Simulation summary

We ran optB88-vdW on a Rh$_{Co}$ center in Zr$_3$Co$_2$PtAl$_3$ (P-62m) (1 in 6) (remark: doubtful: it includes the strain energy of another functional's geometry) and found that its ΔE$_{sub}$ is -0.85 eV.
When YNb$_2$Ru$_3$ (P4/mmm) is calculated with GGA-PBEsol, the formation enthalpy is -0.27 eV per atom.
When a BaPt$_4$B$_4$(001) slab (I4/m) (3.5 Å film) is calculated with r2SCAN+SOC (remark: doubtful: it includes the strain energy of another functional's geometry), the specific surface energy is 1.09 J m-2.
When TmIn3 (Pm-3m) is calculated with PBEsol+U, the near-Fermi-level density of states (DOS, window half-width ≈ 0.2 eV) is 0.374 states/eV per atom, the average Fermi velocity is 9.422 10⁵ m/s, the spin polarisation of the electronic states near the Fermi level is 0.44 % and the highest spin magnetic moment among all atomic sites is 1.053 μ_B.
We ran PET-OMat-S (machine-learned potential) on Sr substituting for Na in KNa2BO3 (Pmmn) (1 in 8) and found that its ΔE$_{sub}$ is -0.26 eV.
We ran GGA-PBEsol on a TiSnS$_4$(110) slab (Imma) (5.0 Å film) and found that its computed minimum direct band gap is 0.724 eV.
We ran HSE on a neutral Va$_{In}$ center in InCuGa$_2$O$_4$ (C2/m) (32-atom cell, from the pure elements) (remark: doubtful: it includes the strain energy of another functional's geometry) and found that its defect formation enthalpy ΔH$_f$ is -0.13 eV.
We ran GGA-PBEsol on a Cu$_3$Nb$_2$O$_8$(001) slab (P-1) (17.3 Å film) (remark: not the ground state) and found that its computed bandgap energy is 0.00 eV. Experiment gives Cu3Nb2O8 (P-1) a band gap of 2.5 eV (film, 145 nm, 295 K, UV-vis absorption edge).